MgAl2Se2S2 (R-3m, no. 166) by r²SCAN => E_form -1.28 eV atom⁻¹
Mg4Ta2O9 (P3c1) by r²SCAN => E_form -3.07 eV atom⁻¹
Zn4Si2O7(OH)2·H2O (Imm2) by r²SCAN => E_form -1.88 eV atom⁻¹; vs measured: formation enthalpy = -3865 kJ/mol for Zn4Si2H4O10 (298.15 K, melt solution calorimetry)
tysonite lanthanum fluoride (P-3c1, no. 165), spin-restricted by r²SCAN => E_form -4.51 eV atom⁻¹; vs measured: LaF3 (hexagonal, P-3c1): formation enthalpy = -1731.8 kJ/mol (298 K)
Ga3AlN4 (Cm, no. 8) by r²SCAN => E_form -0.88 eV atom⁻¹
rhombohedral lanthanum tungsten nitride by HSE06 => E_form -1.03 eV atom⁻¹
Th5NiBi3 (P63/mcm, no. 193) by r²SCAN => E_form -0.63 eV atom⁻¹
BaPt2In3 (Cmcm, no. 63) by r²SCAN => E_form -0.69 eV atom⁻¹
TlBS2 (R-3m, no. 166) by r2SCAN+rVV10 => E_form -0.56 eV atom⁻¹
Y16Si12S (P1, no. 1), spin-restricted by r²SCAN => E_form -0.84 eV atom⁻¹
MoSi (P4/nmm, no. 129) by PBEsol => E_form -0.47 eV atom⁻¹
PbTi2SnO6 (Amm2, no. 38) by r2SCAN+U => E_form -2.52 eV atom⁻¹
titanium silicon carbide MAX phase by PBEsol => E_form -0.92 eV atom⁻¹
TlLa12Ag3Ge4S28 (P3, no. 143) by r2SCANh => E_form -1.78 eV atom⁻¹
ZrTi2Ge (P42/n, no. 86), spin-restricted by r²SCAN => E_form -0.48 eV atom⁻¹
BiCd24Be7Se32 (P-43m, no. 215) by PBEsol => E_form -0.55 eV atom⁻¹